Computed values

We ran DFT-PBEsol on BaMnS3 (P63/mmc) (no spin) and found that its DOS within ~0.2 eV of E_F is 1.013 states/eV per atom. We ran DFT-PBEsol on YLa5O9 (R3) and found that its calculated E_g is 3.86 eV. We ran DFT (LDA) on MoW2NbSe8 (Pmm2) (+3% uniaxial strain along [001]) (remark: doubtful) and found that its DOS within ~0.4 eV of E_F is 0.263 states/eV per atom. When PtRu3 (Pmm2) is calculated with DFT (LDA), the DOS within ~0.2 eV of E_F is 1.085 states/eV per atom and the avg. Fermi velocity v_F is 3.873 10⁵ m/s. When a sheet of In4S3Te3 is calculated with DFT (r2SCAN), the work function φ is 5.39 eV. When a two-dimensional crystal of Ga2SeS is calculated with WC, the calculated E_g^dir is 2.341 eV. We ran DFT-PBEsol on In6S7 (P21/m) (on the lattice of In6Se7) and found that its average nearest-neighbor distance is 2.624 angstrom and its average S-site bond length (first coordination sphere) is 2.712 angstrom. When Co3Fe4 (R-3m) is calculated with DFT-PBE, the net spin moment is 2.16 Bohr magnetons per atom. When Zn3Mg2O5 (Imm2) (-4.5% uniaxial strain along [100]) is calculated with HSE06@PBE, the calculated E_g^dir is 3.299 eV. When Zn0.6Mg0.4O (alloy, wurtzite, P63mc) is measured, the optical gap is 4.35 eV (film, 298 K, direct-gap plot, excitonic edge, barrier layer, optical transmittance). When TaYO4 (C2/m) (-3% uniaxial strain along [100]) is calculated with HSE06@PBE, the calculated E_g is 5.52 eV. Measurements on unstrained TaYO4 (phase not stated) find an optical gap of 5.2 eV (luminescence excitation spectrum). When AlGa2Sb3 (P3m1) (+2% biaxial strain in the (10-10) plane) is calculated with DFT-PBEsol (remark: without LO-TO splitting), the highest-frequency Γ mode without LO–TO splitting is 310 1/cm. When Pb3STe2 (I4/mmm) (-0.8% biaxial strain in the (001) plane) is calculated with PET-OMat-S (machine-learned potential), the atomic volume is 32.3 Å^3/atom. We ran DFT-PBE on a two-dimensional crystal of PbO (+3% uniaxial strain in its plane, at right angles to a shortest lattice vector, other dimensions held) and found that its CBM depth below vacuum is 2.12 eV. When SbNbCl8 (C2/m) is calculated with PBE+D3(BJ), the shortest Nb nearest-neighbour distance is 2.293 angstrom and the longest Nb bond length in the first coordination shell is 2.547 angstrom. When a two-dimensional crystal of MoWSe4 (+3% biaxial strain in its plane) is calculated with GLLB-SC (remark: doubtful), the hole effective mass (harmonic mean over directions) is 1.934 mₑ. We ran DFT-PBEsol on Nb2CGe (P63/mmc) (on the lattice of Nb2CSn) and found that its lowest q = 0 optical phonon frequency ν_opt (minus sign if imaginary) is 63.03 1/cm. When AlNiFeRu (F-43m) (+0.8% uniaxial strain along [111]) is calculated with DFT-PBE, the net spin moment is 1.03 Bohr magnetons per atom. When InY3N4 (I4/mmm) is calculated with PET-OMat-S (machine-learned potential), the atomic volume is 14.4 Å^3/atom. When NbRu2Pt (Fm-3m) is calculated with PET-MAD-S 1.6 (machine-learned potential), the formation energy is -0.17 eV per atom. We ran DFT (LDA) on LiICl2 (R-3m) (remark: doubtful) and found that its lowest q = 0 optical phonon frequency ν_opt (minus sign if imaginary) is -158.9 1/cm. We ran DFT (r2SCAN) on Mn2K2Cs4O7 (P21/c) and found that its net spin moment is 0.40 Bohr magnetons per atom. We ran DFT-PBE on InNi21CoSi6 (F-43m) and found that its formation energy is -0.23 eV per atom. When fluorite-type CuAl2 (Fm-3m) (+3% biaxial strain in the (001) plane) is calculated with DFT-PBE, the lowest q = 0 optical phonon frequency ν_opt (minus sign if imaginary) is 239.2 1/cm. When Zn2Mg3O5 (C2/m) (-1.5% uniaxial strain along [001]) is calculated with SevenNet-l3i5 (machine-learned potential), the atomic volume is 9.8 Å^3/atom. When Heusler InCo2Fe (+3% biaxial strain in the (001) plane, other dimensions held) is calculated with DFT-PBEsol, the net spin moment is 1.29 Bohr magnetons per atom. When MnMg2O4 (Pbam) is calculated with PBE+U, the atomic volume is 9.8 Å^3/atom. When ScNi5 (P6/mmm) (-1.2% biaxial strain in the (10-10) plane) is calculated with DFT-PBE, the length of lattice vector c is 3.916 angstrom, the density is 7.366 g/cm³, the average nearest-neighbor distance is 2.428 angstrom, the shortest Ni nearest-neighbour distance is 2.346 angstrom, the longest Ni bond length in the first coordination shell is 2.397 angstrom and the (10-10) out-of-plane strain is 0.994 %. In the lab, unstrained ScNi5 (P6/mmm) shows a = 4.69, c = 3.887 Å (diffraction). We ran PW91 on SnSi4C5 (R3m) and found that its hole effective mass (harmonic mean over directions) is 0.611 mₑ. When MoCoSi (P-62m) (+1.5% uniaxial strain along [11-20]) is calculated with DFT-PBE, the DOS within ~0.2 eV of E_F is 1.099 states/eV per atom, the total energy per atom referenced to zero strain is 2.312 meV per atom and the uniaxial tensile stress (negative in compression) is 3.902 GPa. When ZnMgO2 (R-3m) (+0.8% biaxial strain in the (0001) plane) is calculated with DFT-PBEsol, the atomic volume is 9.6 Å^3/atom. We ran hybrid DFT (HSE06) on SnTiBa2O6 (P4mm) (+2% biaxial strain in the (001) plane) and found that its calculated E_g is 3.37 eV. When MoCrS4 (P-6m2) (+2.4% biaxial strain in the (0001) plane) is calculated with PBE+D3(BJ) (remark: without LO-TO splitting), the highest-frequency Γ mode without LO–TO splitting is 484 1/cm.